grattarolaite (Fe₃PO₇) was studied in PBE (remark: not the ground state), where its highest spin magnetic moment among all atomic sites equals 4.050 μ_B. Measurements on it find an ordered moment of 4.3 μB (rhombohedral, non-centrosymmetric, powder, for Fe). Within r2SCAN, Al1 Hf2 N6 Zr3 (C2) is found to have a density of states within about 0.4 eV of the Fermi energy of 0.218 states/eV per atom. Sc2AlInN4 (Pmmm) was studied in LDA, where its average bond length from Al to its 6 closest atoms equals 2.110 angstrom. Within PBEsol, B on a lattice site in α-Sn (on 1 of 32 sublattice sites) (remark: doubtful) is found to have a substitutional energy of 1.36 eV. Within rigid-ion Morse (force field), Ca3 O4 Sr1 (R3̄m) (remark: without LO-TO splitting) is found to have a maximum zone-center phonon frequency (no LO-TO splitting) of 570 1/cm. tetragonal FeTe (P4/nmm) was studied in PBE+D3(BJ), where its lattice parameter a equals 3.609 angstrom, its c equals 6.261 angstrom, its mass per unit volume equals 7.472 g/cm³, its mean NN distance equals 2.560 angstrom and its avg. interlayer spacing equals 6.261 angstrom. In experiments on it, a = 3.825, c = 6.291 Å (PbO structure) and the density is 6.8 g/cm³ (tetragonal, 298 K). The (112̄0) face of Al2 As2 Ga1 P1 (P3m1) (film 4.0 angstroms in thickness) was studied in PBEsol, where its electron affinity (EA) equals 3.79 eV. The (100) face of N5 Ti2 Zr3 (C2/m) (film 7.1 angstroms in thickness) was studied in PBEsol, where its density of states within about 0.2 eV of the Fermi energy equals 0.475 states/eV per atom. N3 Nb2 Ta1 (P6̄m2) was studied in PW91 (remark: doubtful: the average over energy may be far from the value at the Fermi level itself, and can even change the other way), where its density of states within about 0.4 eV of the Fermi energy equals 0.109 states/eV per atom. Within PBEsol, the (110) face of Br1 Cs2 I1 (P4/mmm) (film 6.2 angstroms in thickness) is found to have an electron affinity (EA) of 1.40 eV. Within LDA, the (111) face of Cs2 I6 Sn1 (Fm3̄m) (film 7.0 angstroms in thickness) (remark: doubtful: it includes the strain energy of another functional's geometry) is found to have a surface energy γ of 0.09 J m-2. The (112̄0) face of Be1 C1 Te1 Ti1 (R3m) (film 10.0 angstroms in thickness) was studied in PBEsol (remark: doubtful: the cells may differ in a second way, such as a distortion that only some of them made, so their differences needn't come from the stated change), where its surface energy γ equals -1.06 J m-2.